First-principles data

Sn₂Se₃ (space group C2/m, no. 12); vdW-DF-cx; DOS within ~0.4 eV of EF: 0.432 states/eV per atom
SnPtS4 (space group P-3m1), +3% uniaxial strain along [1-100]; optB88-vdW; calculated Eg^dir: 1.326 eV
Sn₂SSeTe₂ (space group P3m1, no. 156); rVV10; V/N: 28.9 Å^3/atom
SrCa₂Te₃ (space group P-3m1, no. 164); r2SCAN; E_f: -1.96 eV per atom
CrAu₄ (space group C2/m, no. 12); PBEsol+SOC; DOS within ~0.4 eV of EF: 0.493 states/eV per atom; largest single-site spin moment (m_max): 3.417 μB; largest orbital moment magnitude on any atom: 0.027 μB [experiment: CrAu4 (Au4X structure, I4/m): ordered moment 3.2 μB (for Cr, literature magnetic measurement)]
In₃GaP₂As₂ (space group P3m1, no. 156); vdW-DF; V/N: 28.4 Å^3/atom
NaBiTi₂O₆ (space group C2/m, no. 12); r2SCAN+D3(BJ)-ATM; V/N: 15.1 Å^3/atom
Fr₂MoAgCl₆ (space group Fm-3m, no. 225); PBEsol; lowest optical-branch frequency at the BZ center (negative for an imaginary mode): 40.56 cm^-1
Ta₄W (space group R-3m, no. 166), uniaxial ε_[11-20] = -4.5%, ε⊥ = 0; EAM (force field); E_strain: 39.43 meV/atom; applied uniaxial stress (σ > 0 for tension): -16.63 GPa
Rb₂I₂BrCl (space group P-1, no. 2), 2/2 superlattice; r2SCAN+D3(BJ); mean electronic dielectric constant ε∞: 3.161; directionally averaged long-wavelength refractive index: 1.778
YPt₂NiB (space group P4/mmm, no. 123); PBEsol; DOS within ~0.2 eV of EF: 0.640 states/eV per atom
LiSrP (space group P4/nmm, no. 129); PET-MAD-S 1.6 (machine-learned potential); C44: 29.40 GPa; VRH Poisson's ratio: 0.238; longitudinal acoustic velocity (polycrystalline average): 5.141 km s⁻¹; transverse wave speed cT in a polycrystalline solid: 3.016 km s⁻¹; Debye temperature from elastic wave velocities: 356.5 K